Calculated properties

HSE06 predicts that RhPt$_2$Zn [Cmmm] ((001)-plane biaxial strain: -4.5%, cell clamped out of plane) (remark: without LO-TO splitting) has a highest-frequency Γ mode without LO–TO splitting of 291 cm-1.

PBEsol predicts that Sn2Pt2S2Te5Se [Cm] has a formation energy of -0.27 eV per atom.

r2SCAN predicts that IrRhCdPb [F-43m] (on the lattice of IrRhCdGa) has a lowest q = 0 optical phonon frequency ν$_{opt}$ (minus sign if imaginary) of 156.7 cm-1.

HSE06 predicts that Zn4As2IBr [I-4] has a theoretical bandgap energy of 2.17 eV.

SevenNet-0 (machine-learned potential) gives LuRhF6 [R-3] a formation energy of -2.77 eV per atom.

OFR2 predicts that Al$_2$Ir [C2/m] has a N(E) within ~0.2 eV of E$_F$ of 0.375 states/eV per atom.

PBEsol predicts that In5PBi2Sb2 [R3m] has a G$_{VRH}$ of 17.32 GPa, a polycrystalline Young's modulus (Hill) of 45.68 GPa, an elastic constant C$_{11}$ of 67.22 GPa, an elastic constant C$_{12}$ of 31.75 GPa, an elastic constant C$_{13}$ of 26.14 GPa and an elastic constant C$_{33}$ of 75.16 GPa.

PBEsol+DMFT predicts that beta-CoGa (under 9 GPa pressure) has a maximum dynamically screened moment of a d shell in the paramagnetic state of 0.189 μB, an instantaneous d-shell moment (maximum over sites) of 1.349 μB and an effective mass enhancement of 1.440.

When MgV2O6 (C2/m) is measured, the volume is 11.28 Å³/atom (diffraction). r2SCAN predicts that MgV$_2$O$_6$ [C2/m] has a cell volume per atom of 13.0 Å3/atom.

SevenNet-l3i5 (machine-learned potential) gives ordered Mg$_2$PdGa$_{0.5}$Al$_{0.5}$ [P$\bar{6}$m2] a bulk elastic modulus of 69 GPa.

HSE06 predicts that TiHf2O6 [P-31m] has a theoretical bandgap energy of 3.82 eV.

SevenNet-0 (machine-learned potential) predicts that TiCu$_3$ [Pm$\bar{3}$m] has a bulk elastic modulus of 86 GPa.

HSE06 predicts that ordered Nb$_{0.25}$Ta$_{0.75}$ [Immm] (under 8 GPa pressure) has a N(E) within ~0.2 eV of E$_F$ of 1.006 states/eV per atom and a mean magnitude of the group velocity on the Fermi surface of 5.239 10⁵ m/s.

PBEsol predicts that Sr2OBrI [C2/m] has a G$_{VRH}$ of 6.17 GPa, a polycrystalline Young's modulus (Hill) of 16.81 GPa, a VRH Poisson's ratio of 0.361, a polycrystalline longitudinal sound velocity of 2.624 km s⁻¹ and a transverse wave speed c$_T$ in a polycrystalline solid of 1.224 km s⁻¹.

PBEsol predicts that CaZn3SeTeS2 [Pmm2] has a G$_{VRH}$ of 14.96 GPa, a polycrystalline Young's modulus (Hill) of 41.22 GPa, a VRH Poisson's ratio of 0.378, a polycrystalline longitudinal sound velocity of 4.220 km s⁻¹ and a transverse wave speed c$_T$ in a polycrystalline solid of 1.869 km s⁻¹.

r2SCAN predicts that CaZn$_2$P$_2$ [P$\bar{3}$m1] (+3% uniaxial strain parallel to [11$\bar{2}$0]) has an E(ε) − E(0) of 7.301 meV per atom and a stress along the uniaxial loading direction (positive for tension) of 4.022 GPa.